First-principles data

With DFT-HSE06, we obtain for ordered LaGe0.5Si0.5 (space group Amm2) a calculated band gap Eg of 0.00 eV.
Calculations on MgPtAgIn (space group F-43m) with PET-OMAD-S (machine-learned potential) yield a compression modulus of 108 GPa.
With mBEEF, we obtain for Al1 Ru3 W2 (space group P4/mmm) a calculated band gap Eg of 0.00 eV.
With r2SCAN+rVV10, we obtain for WV2S6 (space group R-3) a density of states N(E) averaged over approximately EF ± 0.2 eV of 0.599 states/eV per atom, a Voigt–Reuss–Hill shear modulus of 35.31 GPa, a modulus of elasticity (Hill average) of 85.47 GPa, a C11 of 183.9 GPa, a C12 of 23.38 GPa and a C13 of 19.24 GPa.
With DFT (LDA), we obtain for Cd4 Hg2 S3 Se3 (space group Cm) (remark: doubtful: it includes the strain energy of another functional's geometry) a heat of formation of -0.45 eV per atom.
Calculations on Ag6 Au1 Li1 Pt4 (space group I4/mmm) with WC (remark: doubtful) yield a density of states N(E) averaged over approximately EF ± 0.4 eV of 0.477 states/eV per atom.
Calculations on ordered ZnS0.5Te0.5 (space group R3m) with PBEsol on HSE06 bands+SOC (remark: doubtful) yield a mean mobility of electrons over crystal directions at 300 K of 436.7 cm2/V·s, an electron mobility (⊥ c, 300 K) of 420.1 cm2/V·s, a 300 K electron mobility along the crystallographic c-axis of 469.8 cm2/V·s, a directionally averaged electron mobility in the plane of the applied strain at T = 300 K of 444.9 cm2/V·s, an electron mobility μ⊥ (perpendicular to the strained plane, T = 300 K) of 420.1 cm2/V·s and a μh (300 K, directional average) of 156.2 cm2/V·s.
With DFT-r2SCAN, we obtain for In6P5As (space group Pmm2) a calculated direct band gap of 0.813 eV.
With DFT (LDA), we obtain for Ba3 N2 O1 Zn1 (space group P4/mmm) a lowest optical phonon frequency at Γ (imaginary shown as negative) of 57.94 cm^-1.
Calculations on Br6 Ge1 Sr1 (space group Fm-3m) with DFT-PBEsol (remark: doubtful: the gap is so narrow that the bands may be inverted) yield a harmonic mean of the directional hole effective masses of 1.545 m₀.
With HISS, we obtain for In2 N1 Ni6 (space group Fm-3m) (remark: doubtful: the average over energy may be far from the value at the Fermi level itself, and can even change the other way) a density of states N(E) averaged over approximately EF ± 0.2 eV of 0.209 states/eV per atom.
Calculations on MgAl2Se4 (space group R-3m) (on the lattice of MgAl2S4) with DFT (LDA) yield a calculated band gap Eg of 1.21 eV.
With PET-OMat-S (machine-learned potential), we obtain for Ni1 Ru1 W2 (space group P4/mmm) a C44 of 163.4 GPa and a VRH Poisson's ratio of 0.309.
With rMGGAC, we obtain for Ga1 Ge2 In1 O7 (space group Imma) (remark: doubtful: the run may have ended in a false, metastable or unconverged electronic or spin state) a harmonic mean of the directional hole effective masses of 1.772 m₀.
With DFT (LDA), we obtain for Cd1 Cu2 S1 Si1 Te3 (space group Cm) an atomic volume of 24.3 A^3/atom.
With DFT (LDA), we obtain for KHF2 (space group R-3m) an atomic volume of 15.5 A^3/atom. In the lab, KHF2 (I4/mcm) shows a volume of 13.68 Å³/atom (diffraction).